First-principles data

compound; symmetry; theory; cell volume per atom [Å^3/atom]; lab value
rhombohedral BiLa₃O₆; R3̄, no. 148; HSE06; 18; -
Ta2Pd; Fmmm; r2SCAN; 17; -
orthorhombic lithium gallium selenide; Pna2₁, no. 33; HSE06; 23; volume = 22.98 Å³/atom (diffraction)
D8m pentatungsten trisilicide; -; r2SCAN; 14; -
orthorhombic magnesium hydroxyfluoride; Pnma, no. 62; r2SCAN; 9; volume = 9.10 Å³/atom (diffraction)
tetragonal NbO₄Ru; I4₁md, no. 109; r2SCAN; 11; -
tetragonal AgCuGeHgS₄; I4̄, no. 82; r2SCAN; 21; -
SmScSe3; Pnma; HSE06; 25; -